Li2RhO3 (C2/m): theory against experiment

### Bulk modulus
| source | value | notes |
|---|---|---|
| expt. | 100.4 GPa | monoclinic honeycomb, low-pressure phase, 300 K, high-pressure powder XRD |
| r2SCAN meta-GGA | 114 GPa | calculated |